r²SCAN+D3(BJ) run on Pt2S2SeTe in P21/m, at 0.5 GPa finished: lattice parameter a = 5.219 angstrom, lattice parameter b = 3.714 angstrom, c = 12.84 angstrom, ρ = 8.820 g/cm³, average nearest-neighbor distance = 2.455 angstrom, d_min(Te–first shell) = 2.620 angstrom
DFT (LDA) run on AlCd3Pd4 in #139 finished: N(E) within ~0.2 eV of EF = 0.354 states/eV per atom
DFT (r2SCAN) run on SiO2 in P6222 finished: calculated lowest direct bandgap = 6.489 eV; vs observed: SiO2 (P42/mnm): optical gap = 8.75 eV (single crystal, 290 K, optical absorption threshold)
PET-OMat-S (machine-learned potential) run on PtPd3Ni4 in I4/mmm finished: bulk modulus B = 185 GPa
hybrid DFT (HSE06) run on Al2Co in #139 (remark: doubtful: it includes the strain energy of another functional's geometry) finished: E_f = -0.26 eV per atom
rev-vdW-DF2 run on hafnium triselenide in #11, uniaxial strain ∥ [010]: +1.5%, transverse dimensions constant finished: ΔE vs. the undeformed cell = 1.861 meV atom⁻¹, uniaxial stress (tension positive) = 1.850 GPa
HSE06+BSE run on BaTiAs2O8 in C2/m finished: Eb (lowest direct exciton) = 1.180 eV, lowest optically allowed excitonic transition energy = 3.679 eV, reflectance at 589 nm = 10.70 %, index of refraction at 589 nm = 1.972
evGW0@PBEsol run on Cu4La4O4SSe3 in #99, +1.6% [110] uniaxial strain finished: calculated energy gap = 2.68 eV